PBEsol run on C15 SrIr2 finished: mean atomic volume = 19 Å³ per atom
r2SCAN run on CrNbO4 in I-4m2, +0.5% biaxial strain in the (110) plane finished: mean atomic volume = 12 Å³ per atom
PBEsol run on RuNiSi4 in P4/mmm finished: density = 5.425 g/cm3, mean nearest-neighbour distance = 2.354 angstrom, a-axis lattice constant = 3.844 angstrom, length of lattice vector c = 5.636 angstrom, Ru-site bond length averaged over the 8 nearest neighbours = 2.429 angstrom
WC run on GaAlN2 in P3m1 (remark: doubtful: it includes the strain energy of another functional's geometry) finished: E_f = -1.0 eV atom⁻¹
r2SCAN run on cubic CaTiO3 in Pm-3m, at 8 GPa (remark: without LO-TO splitting) finished: highest-frequency Γ mode without LO–TO splitting = 652 cm-1
PBE run on CsRbPb2Cl6 in P4/mmm finished: conduction-band effective mass = 0.25 m₀
PBE run on Fe6ZnGa in P2/m finished: E_f = 0.0 eV atom⁻¹
optB88-vdW run on Y3TaO7 in Cmcm, at 4 GPa finished: computed smallest direct gap = 3.505 eV
r2SCAN run on MnFe2Ni3 in C2/m, under biaxial strain of -1.5% in the (100) plane, other dimensions fixed finished: density of states N(E) averaged over approximately E_F ± 0.4 eV = 0.634 states/eV per atom, spin polarization near the Fermi level = -40.89 %, largest single-site spin moment (m_max) = 3.298 Bohr magnetons
r2SCAN run on chromium oxybromide, 2D slab finished: electron affinity = 4.6 eV
LDA run on Ge3Sn in P21/m, +1.6% (001) biaxial strain finished: density of states N(E) averaged over approximately E_F ± 0.2 eV = 0.100 states/eV per atom, ΔE vs. the undeformed cell = 4.999 meV/atom, mean in-plane stress (negative in compression) = 2.000 GPa
GFN1-xTB (tight binding) run on zinc-blende indium nitride finished: mean atomic volume = 17 Å³ per atom [measured: InN (P63mc): volume = 15.39 Å³/atom (diffraction)]
PET-OMat-S (machine-learned potential) run on W3ZrN4 in P3m1 finished: bulk modulus = 241 GPa
r2SCAN run on CaCoSn2O6 in C2/c finished: computed band gap on the k-point mesh, which may exceed the true gap (0 if below 0.1 eV) = 0.71 eV
PBEsol run on HfMoN2 in P-6m2, +2% (0001) biaxial strain finished: mean atomic volume = 11 Å³ per atom
SevenNet-l3i5+D3(BJ) (machine-learned potential) run on TaSbO5 in I4mm finished: mean atomic volume = 19 Å³ per atom